Simulation summary

At the GGA-PBEsol level, W3Pt (Pm-3n) shows a density of states within about 0.2 eV of the Fermi energy of 0.897 states/eV per atom, an isotropic shear modulus μ (Hill approximation) of 112.4 GPa, a modulus of elasticity (Hill average) of 302.2 GPa, an elastic stiffness c11 of 622.4 GPa, an elastic stiffness c12 of 174.4 GPa and an elastic stiffness c44 of 68.07 GPa.
At the GGA-PBEsol level, Ni2CuAl4 (I4/mmm) shows a mean atomic volume of 13.4 Å³ per atom.
At the GGA-PBEsol level, Ti3Ir2Cu2Al (Pmm2) shows a density of states within about 0.2 eV of the Fermi energy of 0.744 states/eV per atom.
At the r²SCAN level, Au3Mg (I4/mmm) (+1% uniaxial strain along [001]) shows a mean atomic volume of 17.3 Å³ per atom. Experiment gives unstrained Au3Mg (Cmcm) a volume of 16.92 Å³/atom (diffraction).
At the r²SCAN level, ordered In0.6Ga0.4P (I-4m2) shows a ΔEf of -0.40 eV atom⁻¹.
At the PET-MAD-S 1.6+D3(BJ) (machine-learned potential) level, Rn (Im-3m) shows a mean atomic volume of 69.4 Å³ per atom.
At the GGA-PBEsol level, Ga4CO4 (Cmc21) (in the Al4CO4 lattice) shows a computed lowest direct bandgap of 3.049 eV.
At the GGA-PBEsol level, NbRuIrCu (Pmmm) (-1.2% (001) biaxial strain) shows a density of states within about 0.2 eV of the Fermi energy of 0.899 states/eV per atom, a mean Fermi speed of 2.883 10⁵ m/s, an energy relative to the unstrained structure of 5.025 meV atom⁻¹ and an average in-plane stress (σxx + σyy)/2 (tensile > 0) of -4.685 GPa.